{"compound": "CdI2 (cadmium iodide)", "space_group": "No. 164", "system": "2D form, 1 layer", "method": "HSE06+D3", "average nearest-neighbor distance [angstrom]": 3.005, "thickness between the outermost atoms [angstrom]": 3.429, "unit cell dimension a [angstrom]": 4.274}
{"compound": "Ga1 La1 Ni1 (11-20)", "space_group": "No. 194", "system": "8.5 Å film", "method": "DFT-PBEsol", "γ_surf [J/m2]": 1.26}
{"compound": "CsAuSe3", "space_group": "C2/c", "system": "(001) surface, 10.6 Å film", "method": "r2SCAN+rVV10", "ionization potential (IP) [eV]": 5.17}
{"compound": "Ga4Bi3SbS8", "space_group": "R-3m", "method": "PET-OMat-S (machine-learned potential)", "polycrystalline shear modulus in the Voigt-Reuss-Hill approximation [GPa]": 21.80, "E_Hill [GPa]": 57.22, "elastic stiffness constant C11 [GPa]": 89.54, "elastic stiffness constant C12 [GPa]": 36.28, "elastic stiffness constant C13 [GPa]": 40.84, "elastic stiffness constant C33 [GPa]": 55.20}
{"compound": "Mo1 S4 Te4 W3", "space_group": "No. 8", "system": "2D form, 2 layers", "method": "HISS", "theoretical energy gap [eV]": 1.77}
{"compound": "Mg3Y3IrAgCu", "space_group": "P3", "method": "DFT-r2SCAN", "unit cell dimension a [angstrom]": 7.575, "unit cell dimension c [angstrom]": 3.960}
{"compound": "Hf1 O4 V1", "space_group": "No. 13", "method": "DFT-HSE06", "mean atomic volume [A^3/atom]": 10.2}
{"compound": "In1 N6 Sc2 Y3", "space_group": "No. 10", "system": "neutral scandium on the yttrium site (site 2 of 2), 24-atom cell, from the pure elements", "method": "DFT (LDA)", "remark": "doubtful: it includes the strain energy of another functional's geometry", "formation energy [eV]": -0.18}
{"compound": "Fe4 Rh5 Zn1", "space_group": "No. 123", "method": "DFT-PBEsol", "DOS within ~0.2 eV of E_F [states/eV per atom]": 0.723, "spin polarization around the Fermi energy [%]": -62.85, "polycrystalline shear modulus in the Voigt-Reuss-Hill approximation [GPa]": 92.95, "E_Hill [GPa]": 244.7, "elastic stiffness constant C11 [GPa]": 297.9, "elastic stiffness constant C12 [GPa]": 186.4}
{"compound": "Fe1 O6 Ra2 Ta1", "space_group": "No. 225", "system": "nitrogen replacing oxygen, 1 in 24", "method": "DFT-r2SCAN", "remark": "not the ground state", "unit cell dimension a [angstrom]": 8.229, "⟨d_NN⟩ (dopant site, 2-fold coordination) [angstrom]": 2.006, "change in average atomic volume [%]": 0.140}
{"compound": "RuIr5", "space_group": "Cmmm", "system": "neutral Ru vacancy, 36-atom cell", "method": "MS-PBEl", "DOS within ~0.4 eV of E_F [states/eV per atom]": 0.925}
{"compound": "Al4 La3 O12 Sc1", "space_group": "No. 229", "method": "DFT-PBEsol", "conduction-band effective mass [m₀]": 0.81}
{"compound": "Ca2Ni12P7", "space_group": "P-6", "system": "Sr substituting for Ca (15-fold site), 1 in 4", "method": "optB88-vdW", "remark": "doubtful: it includes the strain energy of another functional's geometry", "substitution energy [eV]": 0.62}
{"compound": "Pd3 Se4", "space_group": "No. 12", "method": "SG4", "mean atomic volume [A^3/atom]": 18.7}
{"compound": "Al8 Mo2 W1", "space_group": "No. 12", "method": "HSE12s", "DOS within ~0.4 eV of E_F [states/eV per atom]": 0.105}
{"compound": "Ca4Bi3SbO14", "space_group": "C2/m", "method": "DFT-HSE06", "theoretical energy gap [eV]": 2.02}
{"compound": "Gd1 K1 Te4", "space_group": "No. 125", "method": "DFT-PBEsol", "unit cell dimension a [angstrom]": 6.744, "unit cell dimension c [angstrom]": 8.768, "theoretical density [g/cm3]": 5.886, "average nearest-neighbor distance [angstrom]": 3.004, "shortest interatomic distance d_min [angstrom]": 2.810, "experiment": "a = 6.843, c = 8.676 Å (diffraction)"}
{"compound": "Al5 Co4 Cu1", "space_group": "No. 123", "system": "tin replacing aluminum (site 1 of 3), 20% Sn", "method": "DFT (LDA)", "DOS within ~0.4 eV of E_F [states/eV per atom]": 0.523}
{"compound": "Al3 C3 Y1", "space_group": "No. 194", "system": "zinc replacing aluminum (3-fold site), 1 in 24", "method": "DFT-PBEsol", "substitution energy [eV]": 2.25}
{"compound": "La1 Pd1 Si1", "space_group": "No. 194", "system": "tin replacing silicon, 1 in 8", "method": "DFT-PBEsol", "substitution energy [eV]": 0.33}
{"compound": "famatinite Cu3SbS4", "space_group": "I-42m", "system": "Sn substituting for S, 12.5% Sn", "method": "DFT-PBEsol", "DOS within ~0.4 eV of E_F [states/eV per atom]": 0.189}
{"compound": "ordered CdTe0.5Se0.5", "space_group": "No. 156", "method": "Stillinger-Weber (force field)", "mean atomic volume [A^3/atom]": 30.7}
{"compound": "Al3 Ge2 Sc2", "system": "(100) thin film, about 10 Å thick (on the ordered crystal's own axes), with Ga for the outermost Al", "method": "DFT-HSE06", "theoretical energy gap [eV]": 0.00}
{"compound": "Mo4 Ta1 W1", "space_group": "No. 65", "method": "DFT-PBEsol", "lowest zone-centre optic mode frequency (negative when imaginary) [cm^-1]": 145.7}
{"compound": "La1 N1 Ni1 Si1", "space_group": "No. 129", "system": "phosphorus replacing nitrogen, 1 in 8", "method": "DFT-HSE06", "DOS within ~0.4 eV of E_F [states/eV per atom]": 0.351}
{"compound": "Pt5SnSb", "space_group": "P4/mmm", "system": "In substituting for Sb, 1 in 4", "method": "DFT (LDA)", "DOS within ~0.4 eV of E_F [states/eV per atom]": 0.313}
{"compound": "Ag2 Al4 Cu3 Ti1", "space_group": "No. 8", "system": "neutral interstitial boron atom, 30-atom cell", "method": "WC", "DOS within ~0.4 eV of E_F [states/eV per atom]": 0.465}
{"compound": "Li6UO6 (hexalithium uranate)", "space_group": "No. 166", "method": "PBEsol0", "theoretical widest gap in the density of states around E_F [eV]": 4.982, "theoretical gap between the highest occupied and lowest unoccupied levels [eV]": 4.982}
{"compound": "Cu1 Ni2 Te6", "space_group": "No. 12", "method": "r2SCAN+rVV10", "theoretical energy gap [eV]": 0.00}
{"compound": "Cu2 Pd1 Sn2", "space_group": "No. 187", "method": "rev-vdW-DF2", "DOS within ~0.4 eV of E_F [states/eV per atom]": 0.319}
{"compound": "Na1 O6 Pb2 Sc1", "space_group": "No. 146", "method": "DFT-HSE06", "theoretical widest gap in the density of states around E_F [eV]": 2.072, "theoretical gap between the highest occupied and lowest unoccupied levels [eV]": 2.072}
{"compound": "BeZn2Te3", "space_group": "Imm2", "system": "(100) surface, 8.4 Å film", "method": "DFT-HSE06", "theoretical energy gap [eV]": 2.84}